r2SCAN run on L10 AuCu, at a pressure of 3 GPa finished: theoretical band gap = 0.00 eV
MACE-MPA-0 (machine-learned potential) run on CaGaSiH in P3m1, no. 156, (0001) in-plane biaxial strain of -1.5% finished: volume = 16.6 A^3/atom; vs experiment: unstrained CaGaSiH (P3m1): volume 17.26 Å³/atom (diffraction)
LDA run on rock-salt CaTe in Fm-3m, no. 225 finished: hole effective mass (harmonic mean over directions) = 0.285 mₑ
PBEsol run on Al3BN4 in Cm, no. 8 (remark: doubtful: the cell and its end members may not have kept one structure) finished: formation energy referenced to the P63mc phases of AlN and BN = 233.4 meV per atom
LAK run on AlWCO in P3m1 finished: density of states within about 0.2 eV of the Fermi energy = 0.430 states/eV per atom, Fermi-surface average of v_F = 2.983 10⁵ m/s
r2SCAN run on RuIrAgMo in P3m1 finished: volume = 15.1 A^3/atom
PBE run on L12 ScGa3 in Pm-3m, no. 221 (remark: doubtful) finished: Fermi-surface average of v_F = 6.373 10⁵ m/s
PBEsol run on ordered Sc0.5Al0.5N in R-3m, no. 166, (0001) in-plane biaxial strain of -1.6% finished: volume = 9.5 A^3/atom
SevenNet-l3i5 (machine-learned potential) run on ZrVB2 in P4/mmm, no. 123 (remark: without LO-TO splitting) finished: ω_max(Γ) = 690 cm-1
PBEsol run on ordered Hg0.5Zn0.5S in P63mc, no. 186 finished: enthalpy of formation = -0.46 eV per atom
PBEsol on HSE06 bands + spin-orbit coupling run on GaSb-I, at a pressure of 4 GPa finished: orientation-averaged electron mobility at 300 K = 1283 cm2/V·s, 300 K hole mobility μ_p, avg. over crystal directions = 1220 cm2/V·s; vs experiment: GaSb (ZnS type, F-43m) at ambient pressure: electron mobility 4000 cm²/(V s); GaSb (zincblende, F-43m) at ambient pressure: hole mobility 1000 cm²/(V s) (300 K, intrinsic)
PBEsol run on BiScInN3 in I4mm, no. 107 finished: volume = 13.7 A^3/atom
SevenNet-l3i5 (machine-learned potential) run on TiNbRu2 in P4/mmm, no. 123 finished: K_0 = 236 GPa
PBEsol run on ordered Ga0.5In0.5As in R-3m, no. 166 finished: volume = 20.6 A^3/atom
LDA run on brucite MgH2O2 in P-3m1, +0.5% uniaxial strain along [11-20] finished: theoretical minimum direct band gap = 4.320 eV
PBEsol run on C11b Hf2Cu finished: cell parameter a = 3.140 Å, c lattice constant = 11.00 Å, density = 12.88 g cm⁻³, mean NN distance = 2.804 Å; vs experiment: a = 3.17, c = 11.133 Å (X-ray powder diffraction)
LDA run on CdPbSe2 in P-4m2, no. 115 (remark: doubtful: the cell is unstable against strain in DFT) finished: elastic constant C11 = 55.48 GPa, elastic constant C12 = 34.46 GPa, elastic constant C13 = 44.28 GPa, elastic constant C33 = 59.78 GPa, elastic constant C44 = -25.31 GPa
PET-OMAD-S (machine-learned potential) run on AlB2-type HfB2, at a pressure of 2.5 GPa finished: G_Hill = 212.2 GPa, isotropic Young's modulus in the Voigt–Reuss–Hill (VRH) scheme = 487.7 GPa, elastic constant C11 = 548.0 GPa, elastic constant C12 = 48.07 GPa, elastic constant C13 = 132.6 GPa, elastic constant C33 = 372.1 GPa; vs experiment: HfB2 (AlB2 type, P6/mmm) at ambient pressure: Young's modulus 500 GPa; HfB2 (hexagonal, P6/mmm) at ambient pressure: shear modulus 236 GPa (average shear modulus)
LDA run on CdZn2S2Se in I-4m2, no. 119 finished: K_0 = 73 GPa
PBEsol run on Ga2PAs in P3m1 finished: elastic Debye temperature θ_D = 374.6 K
PBE run on MgO in Fm-3m, no. 225 finished: hole effective mass (harmonic mean over directions) = 0.859 mₑ
r2SCAN run on TiTaVAl5 in P4/mmm, no. 123 finished: volume = 15.5 A^3/atom
r2SCAN run on B2 CuZn, at a pressure of 4 GPa finished: density of states within about 0.2 eV of the Fermi energy = 0.232 states/eV per atom, Fermi-surface average of v_F = 14.07 10⁵ m/s, direction-averaged Drude plasma frequency = 9.979 eV, orientationally averaged ρλ figure of merit = 7.009 10⁻¹⁶ Ω m²
PET-MAD-S 1.6 (machine-learned potential) run on HfTiC in R3m finished: elastic constant C11 = 283.9 GPa, elastic constant C12 = 64.18 GPa, elastic constant C13 = 53.57 GPa, elastic constant C33 = 249.5 GPa, elastic constant C44 = 4.68 GPa
PBE run on rock-salt CaSe in Fm-3m, no. 225, (001) in-plane biaxial strain of -3% (remark: doubtful) finished: average electron effective mass = 0.36 mₑ
PBE run on zinc-blende GaAs in F-43m, -1.5% uniaxial strain along [110] finished: energy difference ΔE with respect to the unstrained lattice = 1.891 meV per atom, longitudinal stress in uniaxial tension (+) or compression (−) = -1.619 GPa
LDA run on zinc-blende BP in F-43m, no. 216, +1% [111] uniaxial strain finished: theoretical band gap = 1.18 eV; vs experiment: unstrained BP (F-43m): band gap 2.1 eV (indirect)
PET-OMAD-S (machine-learned potential) run on fcc Pt, at a pressure of 10 GPa finished: K_0 = 316 GPa; vs experiment: Pt (Fm-3m) at ambient pressure: bulk modulus 280 GPa (isothermal)
LAK run on C15 MgCu2 finished: density of states within about 0.2 eV of the Fermi energy = 0.413 states/eV per atom
PET-OMat-S (machine-learned potential) run on KAsS2 in R-3m, no. 166 finished: K_0 = 46 GPa
r2SCAN run on zinc-blende CdTe in F-43m, no. 216 finished: average electron effective mass = 0.09 mₑ; vs experiment: electron mass 0.1 m_e (298 K)
PBEsol run on RbYS2 in R-3m, no. 166, (0001) in-plane biaxial strain of -2% finished: G_Hill = 30.20 GPa, isotropic Young's modulus in the Voigt–Reuss–Hill (VRH) scheme = 75.82 GPa, elastic constant C11 = 97.82 GPa, elastic constant C12 = 29.20 GPa, elastic constant C13 = 29.27 GPa